DFT results

| formula | symmetry | theory | volume [Å³ per atom] | experiment |
|---|---|---|---|---|
| calcite-type gallium borate | - | r²SCAN+rVV10 | 9 | volume 8.53 Å³/atom (100 K, diffraction) |
| La3 Mn4 Sn4 | Immm | r²SCAN | 25 | - |